## w-BN (P63mc), +1.5% shear strain between [1-100] and [0001]
GW (G₀W₀@PBE) results
computed lowest direct bandgap: 10.24 eV
lab value: BN (hexagonal layered, P63/mmc): smallest direct gap 6.36 eV (film, 300 K, photocurrent excitation spectroscopy)

## delafossite silver indium oxide (#166), +2.4% equibiaxial strain in (0001)
PBE+D3 results
average electron effective mass: 0.31 mₑ

## In$_2$GaAlAs$_4$ (#111)
PET-OMAD-S (machine-learned potential) results
remark: without LO-TO splitting
highest-frequency Γ mode without LO–TO splitting: 326 cm⁻¹

## ordered ZnTe$_{0.75}$Se$_{0.25}$ (#215)
PET-OMAD-S (machine-learned potential) results
Voigt–Reuss–Hill shear modulus: 23.87 GPa
Young's modulus (Voigt–Reuss–Hill average): 62.03 GPa
max. Γ phonon freq. (computed cell): 190.6 cm⁻¹
mixing energy relative to ZnSe and ZnTe in the F$\bar{4}$3m structure: 15.88 meV atom⁻¹
Hill-averaged Poisson ratio: 0.299
longitudinal wave velocity of the polycrystalline aggregate: 3.839 km s⁻¹